crystal & space group & system & method & remark & result & expt. \\
\hline
Pd-Au-Sn compound PdAuSn₈ & #21 & - & MACE-MPA-0 (machine-learned potential) & - & mean atomic volume 25.4 Å^3/atom & - \\
MoWSe4 & P-3m1 & +2.4% uniaxial strain along [11-20] & PBE+D3(BJ) & doubtful & conduction-band effective mass 0.58 mₑ & - \\
copper monoselenide & #129 & - & r2SCAN+D3(BJ) & - & DOS near EF (about ±0.2 eV) 0.667 states/eV per atom; average band velocity magnitude at EF 4.594 10⁵ m/s; total energy with respect to the P63/mmc structure 48.76 meV/atom & - \\
BaOSeZn & #6 & - & GGA-PBE & - & mean atomic volume 23.2 Å^3/atom & - \\
GdNaSSe & #160 & +3% biaxial strain in the (0001) plane & MACE-MPA-0 (machine-learned potential) & - & E_strain 12.66 meV/atom; average in-plane stress (tensile positive) 2.612 GPa & - \\
CsCl-type lead(II) telluride & - & - & GFN1-xTB (tight binding) & - & mean atomic volume 25.4 Å^3/atom & PbTe (Fm-3m): volume = 33.61 Å³/atom (298 K, diffraction) \\
gallium(III) nitride & - & - & GGA-PBE & - & wavenumber of the lowest-lying optical phonon at the Brillouin zone centre (negative if imaginary) 137.6 cm-1 & - \\
Hf3RuN2 & Cc & - & PET-OMat-S (machine-learned potential) & - & mean atomic volume 14.2 Å^3/atom & - \\
ordered CdS₀.₂₅Te₀.₇₅ & #25 & - & PBEsol+D3 & - & calculated direct band gap 0.618 eV & - \\
CGeSn₂ & #24 & +3.6% biaxial strain in the (001) plane & MS2 & - & calculated band gap Eg 0.00 eV & - \\
elemental silver & - & - & revPBE & - & single-crystal elastic constant C44 37.23 GPa & C44 = 46.1 GPa \\
Y-Ga-Tl compound YGaTl & #189 & - & SevenNet-l3i5 (machine-learned potential) & - & wavenumber of the lowest-lying optical phonon at the Brillouin zone centre (negative if imaginary) 34.58 cm-1 & - \\
Mo₄FeSe₈ (molybdenum iron selenide) & #216 & - & MACE-MPA-0 (machine-learned potential) & - & wavenumber of the lowest-lying optical phonon at the Brillouin zone centre (negative if imaginary) 52.71 cm-1 & - \\
tantalum diselenide & - & 2D form, +2% uniaxial strain in its plane, at right angles to a shortest lattice vector & WC & - & electron work function 5.45 eV & - \\
ZnO & P42/mnm & +2% biaxial strain in the (001) plane & r²SCAN & - & mean atomic volume 12.6 Å^3/atom & unstrained ZnO (P63mc): volume = 11.80 Å³/atom (diffraction) \\
CsTmNiTe₃ (cesium thulium nickel telluride) & #63 & - & GGA-PBE & - & ΔHf -1.10 eV/atom & - \\